Simulation summary

PET-OMat-S (machine-learned potential) gives hexagonal Co6WTa (space group P-6m2) (remark: without LO-TO splitting) a highest zone-center phonon of 289 cm⁻¹.
GGA-PBEsol gives Ru (remark: without LO-TO splitting) a highest zone-center phonon of 267 cm⁻¹.
SevenNet-0 (machine-learned potential) gives tetragonal YScN2 (space group P4/nmm) (remark: without LO-TO splitting) a highest zone-center phonon of 602 cm⁻¹.
EAM (force field) gives B2 AgMg (pressure: 5 GPa) (remark: without LO-TO splitting) a highest zone-center phonon of 264 cm⁻¹.
GFN1-xTB (tight binding) gives trigonal AlGaInP3 (space group P3m1) (remark: without LO-TO splitting) a highest zone-center phonon of 379 cm⁻¹.
As measured, unstrained SiO2 (P3221) has a highest zone-centre phonon of 1157 cm⁻¹ (1.5 K, infrared reflectivity fit). GGA-PBEsol predicts that alpha-quartz SiO2 (+1.2% biaxial strain parallel to (0001)) (remark: without LO-TO splitting) has a highest zone-center phonon of 1144 cm⁻¹.
GGA-PBEsol predicts that AlB2-type YB2 (space group P6/mmm) (+1% uniaxial strain along [11-20]) (remark: without LO-TO splitting) has a highest zone-center phonon of 629 cm⁻¹.
GGA-PBEsol gives tetragonal Al3PSb2 (space group I-4m2) (shear strain of +1.12% between the [001] and [100] directions) (remark: without LO-TO splitting) a highest zone-center phonon of 380 cm⁻¹.